* NiSi (Pmmn): PET-OMat-S (machine-learned potential) formation energy -0.5 eV/atom; vs measured: NiSi (Pnma): formation enthalpy = -89.6 kJ/mol (298 K)
* AgCu$_2$Al$_3$ (Fmm2), -0.8% biaxial strain parallel to (001): r2SCAN volume 15 Å³/atom
* cubic perovskite CsPbBr$_3$: PBEsol mean electron effective mass 0.19 m_e
* PbSi$_4$C$_3$Ge$_2$ (R3m), under an applied pressure of 8 GPa: r2SCAN+rVV10 lattice constant a 3.097 Å, lattice constant c 51.00 Å, density 5.891 g/cm³, mean distance to the nearest neighbour 2.060 Å, shortest distance from Pb to its first shell of neighbours 2.356 Å, longest distance from Pb to its first shell of neighbours 2.356 Å
* TiSiO$_4$ (R-3m): MACE-MPA-0 (machine-learned potential) volume 21 Å³/atom
* BaCdF$_4$ (R-3m): GLLB-SC mean electron effective mass 0.67 m_e
* AgZn (R-3m): r2SCAN longitudinal speed of sound in a polycrystal 3.918 km/s, transverse speed of sound in a polycrystal 1.723 km/s, elastic Debye temperature 230.7 K; vs measured: AgZn (Pm-3m): Debye temperature = 217.1 K (polycrystal, calorimetric, adiabatic calorimetry)
* Si3C2 (Imm2), at 15 GPa: PET-MAD-S 1.6 (machine-learned potential) volume 11 Å³/atom
* Al$_2$TeSe (R3m): r2SCAN+rVV10 (remark: doubtful) mean electron effective mass 0.44 m_e
* Pt$_2$PdNiSi$_4$ (Pm), +1% biaxial strain parallel to (001): PET-OMat-S (machine-learned potential) volume 15 Å³/atom
* ReSSe (P-6m2): PBE+D3(BJ) formation energy -0.2 eV/atom
* Mg$_4$ZnO$_5$ (Immm): LDA mean electron effective mass 0.35 m_e
* BaCaZr$_2$O$_6$ (Fm-3m): PBE (remark: doubtful) formation energy -3.2 eV/atom
* Ge$_3$Si (P-6m2), under uniaxial strain of +3% in the [0001] direction, other dimensions fixed: Tersoff (force field) (remark: without LO-TO splitting) highest zone-center phonon frequency 416 cm-1
* GaAlO3 (R-3): PBEsol (remark: without LO-TO splitting) highest zone-center phonon frequency 703 cm-1
* Ga$_2$MoO$_6$ (P4$_2$/mnm): HSE06 calculated band gap 2.0 eV